DFT results

monoclinic ScBN2 (C2/m, No. 12)
functional: DFT-PBEsol
calculated energy band gap: 0.00 eV

hexagonal Cu2La (P6/mmm, No. 191)
functional: DFT-PBE
calculated energy band gap: 0.00 eV

cubic Nb3Sb (Pm-3n, No. 223)
functional: DFT-PBE
calculated energy band gap: 0.00 eV
experiment: band gap 0 eV (A15, a metal, no gap)

Ta2WNb3C3N3 (P31m)
functional: DFT-PBEsol
calculated energy band gap: 0.00 eV

trigonal ordered GaP0.5As0.5 (P3m1, No. 156)
functional: PBEsol0
calculated energy band gap: 2.20 eV
experiment: GaP0.5As0.5 (alloy, F-43m): band gap 2.0 eV (300 K)

monoclinic ordered Au2As2.5P0.5 (Cm, No. 8)
functional: DFT-PBEsol
calculated energy band gap: 0.00 eV

rhombohedral ordered Cs0.5K0.5Br(11-20) surface (R-3m, No. 166), 9.9 Å thick
functional: HSE06@PBE
calculated energy band gap: 4.88 eV

monoclinic GaCuBr4 (P2/m, No. 10), two-dimensional structure, 1L
functional: DFT-HSE06
calculated energy band gap: 1.74 eV

zincblende Si0.5Ge0.5(110) surface (F-43m, No. 216), d_slab = 7.8 Å, hydrogen termination
functional: optB88-vdW
calculated energy band gap: 1.39 eV
experiment: Si0.5Ge0.5 (alloy, amorphous): optical gap 1.45 eV (film, hydrogenated a-Si,Ge:H, about 50 at.% Ge, glow discharge, Tauc plot)

hexagonal LiMgP(10-10) surface (P-62m, No. 189), 5.7 Å thick
functional: HSE06@PBE
calculated energy band gap: 1.04 eV
experiment: bulk LiMgP (F-43m): optical gap 2.43 eV (taken as a direct gap, at an unstated temperature)

trigonal ordered Ga0.5Al0.5N(11-20) surface (P3m1, No. 156), 6.3 Å thick
functional: HSE06@PBE
calculated energy band gap: 3.55 eV

YSc2N3 (Immm), (010) surface, 7.0 Å film
functional: DFT-PBEsol
remark: doubtful: the gap is so narrow that the bands may be crossed or inverted
calculated energy band gap: 0.12 eV